First-principles data

crystal	space group	case	theory	remark	result	observed
cubic antiperovskite Ba3SnN	-	-	r2SCAN	-	N(E) within ~0.2 eV of E_F 1.423 states/eV per atom; directionally averaged bare plasma frequency 2.791 eV; orientation-averaged ρλ product 16.77 10⁻¹⁶ Ω m²	-
Ta4TiC2N3	P3m1	-	PBEsol	without LO-TO splitting	top zone-centre optical mode 688 cm-1	-
Ca4P2HI	R-3m	-	r2SCAN	-	lowest ω_opt(Γ) (< 0 if imaginary) 58.01 cm-1; mean electronic dielectric constant ε_∞ 5.687; orientationally averaged refractive index in the long-wavelength limit 2.385; refractive index difference n_e − n_o -0.042	-
MgSiO3	R3c	at 6 GPa	rigid-ion Morse (force field)	-	average volume per atom 8.7 A^3/atom	MgSiO3 (Pbca) at ambient pressure: volume = 10.42 Å³/atom (diffraction)
Pt3Pd5	R-3m	-	optB88-vdW	-	N(E) within ~0.2 eV of E_F 2.104 states/eV per atom	-
Nb2TiAu2	I4/mmm	-	MACE-MPA-0 (machine-learned potential)	without LO-TO splitting	top zone-centre optical mode 204 cm-1	-
Ti3Mo3PdAl	R3	-	EAM (force field)	-	B_0 162 GPa	-
Tl2O2ClI	Pmm2	+3.6% biaxial strain in the (001) plane, other dimensions held	rVV10	-	lowest ω_opt(Γ) (< 0 if imaginary) 25.00 cm-1	-
MgVI4	R-3m	+1.2% uniaxial strain along [11-20]	r2SCAN+D3(BJ)	-	net spin moment 0.50 μB/atom	-
As2S2Se	R3m	-	r2SCAN+rVV10	-	CBM effective mass 0.21 m_0	-
SbGaS3	R3c	-	WC	doubtful	CBM effective mass 0.72 m_0	-
LiPtGa	P63/mmc	on the lattice of ZrPtGa	PET-OMat-S (machine-learned potential)	without LO-TO splitting	top zone-centre optical mode 339 cm-1	-
L12 VPd3	-	+1.5% uniaxial strain along [111]	r2SCAN	not the ground state	N(E) within ~0.2 eV of E_F 0.876 states/eV per atom; ⟨v_F⟩ 2.926 10⁵ m/s; near-E_F spin polarization 59.17 %; largest atomic spin magnetic moment 1.726 μB; elastic strain energy 2.983 meV/atom; σ_uniaxial (tensile > 0) 4.119 GPa	-
VWIr2	Cmmm	-	PBEsol	without LO-TO splitting	top zone-centre optical mode 250 cm-1	-
SrLaAg2As2	P-3m1	-	r2SCAN	-	N(E) within ~0.2 eV of E_F 0.355 states/eV per atom; directionally averaged bare plasma frequency 2.568 eV; ω_p (basal plane) 3.005 eV; bare c-axis plasma frequency ω_p,c 1.312 eV; orientation-averaged ρλ product 31.57 10⁻¹⁶ Ω m²; product of resistivity and electron mean free path in the ab plane 23.60 10⁻¹⁶ Ω m²	-
Ag2ZnSn	I-4m2	-	r2SCAN	-	mass density 8.967 g/cc; average nearest-neighbor distance 2.959 Å; cell parameter a 4.185 Å; unit-cell edge length c 8.454 Å; mean bond length between the Sn site and its 12 nearest neighbours 2.969 Å	-